Calculated properties

LDA predicts that β-MoGe2 (I4/mmm) has a DOS near E_F (about ±0.2 eV) of 0.221 states/eV per atom, a Fermi velocity averaged over the Fermi surface of 4.135 10⁵ m/s, a Hill shear modulus of 146.6 GPa, a Hill-averaged Young's modulus of 347.6 GPa, a second-order elastic constant C11 of 342.1 GPa and a second-order elastic constant C12 of 119.9 GPa. HSE06+D3(BJ) gives trigonal Hf2ZrSeTe5 (No. 156) (remark: doubtful: it includes the strain energy of another functional's geometry) a formation enthalpy of -1.07 eV per atom. SG4 gives orthorhombic Pb2Te2Se (No. 63) a DOS near E_F (about ±0.2 eV) of 0.555 states/eV per atom. r²SCAN predicts that monoclinic BaAu2Bi2 (No. 11) has a theoretical density of 10.90 g/cm^3, an average nearest-neighbor distance of 2.972 Å, a lattice parameter a of 5.124 Å, a unit cell dimension b of 4.892 Å, a unit-cell parameter c of 11.54 Å and an interaxial angle β in the conventional cell of 91.64 degrees. GGA-PBEsol predicts that cubic YAu2Sn (No. 225) has a formation enthalpy of -0.72 eV per atom. PBEsol+DMFT gives tetragonal Rh3Co5 (No. 119) a calculated band gap of 0.00 eV. GGA-PBEsol predicts that tetragonal V4FeO4 (No. 87) (remark: doubtful) has an atomic volume of 9.8 Å3/atom. revTPSS predicts that trigonal InAl3As2Bi2 (No. 156) (remark: doubtful: it includes the strain energy of another functional's geometry) has a formation enthalpy of -0.01 eV per atom. LDA+SOC gives tetragonal MnCoAl2 (No. 123) a DOS near E_F (about ±0.2 eV) of 0.703 states/eV per atom, a largest atomic spin magnetic moment of 1.434 Bohr magnetons and a magnitude of the largest atomic orbital magnetic moment of 0.019 Bohr magnetons. r²SCAN+D4 predicts that RbO4Cl (P42/nmc) (on the lattice of CsO4Cl) has a calculated band gap of 6.07 eV. r²SCAN0 gives tetragonal CsRbPtH4 (No. 119) (+2% [100] uniaxial strain, lateral dimensions fixed) a calculated smallest valence-to-conduction band gap at the same k-point of 4.577 eV. r²SCAN predicts that trigonal CaYLi2In2 (No. 164) has a DOS near E_F (about ±0.2 eV) of 0.583 states/eV per atom. GGA-PBEsol predicts that cubic RhSn2 (No. 225) (remark: without LO-TO splitting) has a highest phonon wavenumber at q = 0 (without LO–TO splitting) of 163 cm-1. r²SCAN predicts that hexagonal NbNiAs (No. 189) has a formation enthalpy of -0.53 eV per atom. vdW-DF-C09 gives tetragonal SRO (No. 140) a DOS near E_F (about ±0.2 eV) of 0.592 states/eV per atom, a spin polarization around the Fermi energy of -15.61 % and a largest atomic spin magnetic moment of 1.006 Bohr magnetons. Measurements on SrRuO3 (Pnma) find an ordered moment of 1.4 μB (for Ru, at a low temperature, by neutron diffraction, on a powder). GGA-PBEsol gives tetragonal LaY3Ag2 (No. 123) (uniaxially strained by +2.4% along [110]) a DOS near E_F (about ±0.2 eV) of 1.140 states/eV per atom, a strain energy E_s of 3.016 meV/atom and an axial stress under uniaxial loading (tensile positive) of 1.508 GPa.